First-principles data

## 1T-PtSSe
rev-vdW-DF2 results
atomic volume: 19.9 Å^3/atom

## Al<sub>4</sub>P<sub>2</sub>AsSb (Pm, monoclinic)
GFN1-xTB (tight binding) results
atomic volume: 22.2 Å^3/atom

## LiGaO2 (Pna21)
SevenNet-l3i5 (machine-learned potential) results
atomic volume: 11.2 Å^3/atom
observed: volume = 10.75 Å³/atom (diffraction)

## Ga5Al3N3As5 (P3m1)
SevenNet-0 (machine-learned potential) results
atomic volume: 18.8 Å^3/atom

## Ag3Pd (Pm-3m)
PET-OMat-S (machine-learned potential) results
atomic volume: 17.1 Å^3/atom

## Zr<sub>2</sub>Sc<sub>4</sub>VTe<sub>2</sub> (Amm2, orthorhombic)
r²SCAN results
atomic volume: 22.5 Å^3/atom

## HfZrTi<sub>2</sub>Si<sub>8</sub> (Cm, monoclinic)
r²SCAN results
atomic volume: 15.4 Å^3/atom

## Al2TeSe (P-6m2)
LDA results
atomic volume: 27.0 Å^3/atom

## Cd<sub>3</sub>HgZnTe<sub>5</sub> (P1, triclinic)
GGA-PBEsol results
atomic volume: 32.9 Å^3/atom

## BaSrZrTiO6 (Pm)
AM05 results
atomic volume: 13.3 Å^3/atom

## zirconia (ZrO<sub>2</sub>) (P4<sub>2</sub>/nmc, tetragonal)
SevenNet-0 (machine-learned potential) results
atomic volume: 11.8 Å^3/atom
observed: volume = 11.16 Å³/atom (diffraction)

## HfSn<sub>2</sub>N<sub>4</sub> (P2<sub>1</sub>/m, monoclinic)
GGA-PBEsol results
atomic volume: 16.4 Å^3/atom

## B<sub>4</sub>N<sub>3</sub>P (R-3m, rhombohedral)
PET-MAD-S 1.6+D3(BJ) (machine-learned potential) results
atomic volume: 11.4 Å^3/atom

## Al<sub>3</sub>InN<sub>4</sub> (Pm-3m, cubic)
MACE-MPA-0 (machine-learned potential) results
atomic volume: 9.9 Å^3/atom

## LaYAl<sub>6</sub> (P-6m2, hexagonal)
GGA-PBEsol results
atomic volume: 20.4 Å^3/atom

## CoN (F-43m)
PET-OMat-S (machine-learned potential) results
atomic volume: 9.6 Å^3/atom

## LiYNCl (R3m, rhombohedral)
GGA-PBE results
atomic volume: 16.7 Å^3/atom

## Sc<sub>3</sub>AlIn<sub>2</sub>N<sub>6</sub> (Pmm2, orthorhombic)
GGA-PBEsol results
atomic volume: 11.3 Å^3/atom

## VMoN<sub>2</sub> (P-6m2, hexagonal)
r²SCAN results
atomic volume: 9.3 Å^3/atom

## InAuS3 (Cc)
GGA-PBE results
atomic volume: 25.0 Å^3/atom

## Li8SnWO8 (P-1)
MACE-MPA-0 (machine-learned potential) results
atomic volume: 11.6 Å^3/atom

## Y<sub>2</sub>PN (P4/mmm, tetragonal)
WC results
atomic volume: 18.4 Å^3/atom

## ZrHf<sub>2</sub>TaNbN<sub>5</sub> (Imm2, orthorhombic)
PET-MAD-S 1.6 (machine-learned potential) results
atomic volume: 11.4 Å^3/atom

## bcc gold
PET-MAD-S 1.6 (machine-learned potential) results
atomic volume: 17.8 Å^3/atom
observed: Au (Fm-3m): volume = 16.88 Å³/atom (293 K, diffraction)